DFT results

MACE-MPA-0+D3(BJ) (machine-learned potential) gives TiSnSi8C10 (Pm) a bulk modulus of 201 GPa.

WC predicts that the (110) surface plane of c-BP (film 8.0 angstroms in thickness) has an electron affinity of 5.18 eV.

PW91 predicts that the (11-20) surface plane of GeSi3 (R3m) (3.9 Å layer with hydrogen surface passivation) has an ionization energy of 5.11 eV.

Measurements on ZnTe (F-43m) find a band gap of 2.39 eV (2 K). HSE06@PBE predicts that zinc-blende ZnTe has a calculated band gap of 1.93 eV.

PBE+D3(BJ) gives Se5S (C2) (remark: doubtful: the cell and its end members may not have kept one structure) an energy of mixing from Se and S in the P3121 structure of 16.35 meV/atom.

PBE gives the (111) surface plane of cuprite Cu2O (film 5.0 angstroms in thickness) a surface energy of 0.74 J/m2.

HSE06 gives a substitutional Ge impurity at the Si site in Mg2SnSiO6 (R3) (substituted fraction x = 1/7) a calculated widest gap near the Fermi level of 5.420 eV and a calculated gap between filled and empty levels of 5.420 eV.

LDA predicts that a sheet of GeCr2SiTe6 (R3) (1-layer) has an ionization energy of 5.00 eV.